DFT results

Formula & Symmetry & System & Theory & Remark & Volume [Å³/atom] & experiment \\
\hline
cubic ZrAg & Pm-3m & - & EAM (force field) & - & 20.2 & ZrAg (P4/nmm): volume 19.85 Å³/atom (diffraction) \\
monoclinic NbTi3Si2Ge2 & Pm & - & PBE & - & 15.7 & - \\
triclinic Sn3Ge3Si6N16 & P1 & -0.75% biaxial strain in the (010) plane & r²SCAN & - & 12.2 & - \\
orthorhombic AuHgPb8 & C222 & +3% biaxial strain in the (010) plane & MACE-MPA-0 (machine-learned potential) & - & 31.7 & - \\
cubic perovskite CsCaCl3 & Pm-3m & -1.5% biaxial strain in the (110) plane & r2SCAN+rVV10 & - & 30.3 & - \\
hexagonal Nb5N6 & P63/mcm & +3.6% uniaxial strain along [11-20] & PBEsol & - & 11.1 & unstrained Nb5N6 (P63/mcm): volume 11.02 Å³/atom (diffraction) \\
tetragonal K2ClBr & P4/mmm & at 1.5 GPa & PBE & - & 32.3 & - \\
Hf5ZrN6 & P-6m2 & at 4 GPa & AM05 & - & 11.3 & - \\
V6Co6C & Fd-3m & - & PBE & - & 11.4 & - \\
hexagonal Pt2Cu2InAl & P-6m2 & - & PET-OMat-S (machine-learned potential) & - & 14.9 & - \\
tetragonal Al3P2As & I-4m2 & - & PBE+D3(BJ) & - & 21.1 & - \\
trigonal InGaN2 & P3m1 & - & MACE-MPA-0 (machine-learned potential) & - & 13.8 & - \\
cubic ZnAl & Fd-3m & - & PBEsol & doubtful & 15.9 & - \\
Ge2Si & P3m1 & - & revPBE & - & 23.1 & - \\
orthorhombic HfZrTi2Se8 & Pmm2 & - & MACE-MPA-0+D3(BJ) (machine-learned potential) & - & 23.9 & - \\
monoclinic Co3Ni2Si10 & C2/m & +1% uniaxial strain along [001] & PET-OMat-S (machine-learned potential) & - & 13.0 & - \\
InAlO3 & P63/mmc & +2% biaxial strain in the (0001) plane & PBEsol & - & 11.2 & - \\
cubic Lu2CdS4 & Fd-3m & - & PBEsol & - & 23.5 & volume 23.41 Å³/atom (diffraction) \\
rock-salt LaSb & Fm-3m & -2% biaxial strain in the (001) plane & vdW-DF2 & - & 36.9 & unstrained LaSb (Fm-3m): volume 34.17 Å³/atom (diffraction) \\
trigonal AgCuCl2 & P3m1 & - & AM05 & - & 22.4 & - \\
tetragonal MgCdSi & I-4m2 & - & SevenNet-0 (machine-learned potential) & - & 22.6 & - \\
InGa2N3 & Cm & +1% biaxial strain in the (100) plane & GFN1-xTB (tight binding) & - & 14.4 & - \\
hexagonal NbReS2Se2 & P-6m2 & at 6 GPa & PBE+D3(BJ) & - & 17.4 & - \\
orthorhombic Tl2Ga2SeTe3 & Fmm2 & - & PBEsol & - & 28.4 & - \\